{"compound": "Sm2Ti2O5S2", "space_group": "I4/mmm", "method": "BLYP", "E_form [eV per atom]": -2.99}
{"compound": "L12 ZrRh3", "method": "BLYP", "E_form [eV per atom]": -0.72}
{"compound": "L21 Ni2MnGa", "method": "r²SCAN+D4", "E_form [eV per atom]": -0.39, "measured": "formation enthalpy = -119 kJ/mol (give or take 0.04, by high-temperature direct reaction calorimetry)"}
{"compound": "antifluorite magnesium plumbide", "method": "BEEF-vdW, with its ensemble's spread", "E_form [eV per atom]": 0.00, "measured": "formation enthalpy = -12.6 kcal/mol"}
{"compound": "jalpaite Ag3CuS2", "method": "r²SCANh", "E_form [eV per atom]": -0.17}
{"compound": "InBr", "space_group": "Cmcm", "method": "HSE", "E_form [eV per atom]": -0.72, "measured": "formation enthalpy = -175.3 kJ/mol, or -0.9084 eV/atom (298 K)"}
{"compound": "Bi3O4Cl", "space_group": "C2/c", "method": "DFT-LDA", "E_form [eV per atom]": -1.50}
{"compound": "half-Heusler TiCoSb", "space_group": "F-43m", "method": "HSEsol", "E_form [eV per atom]": -0.62}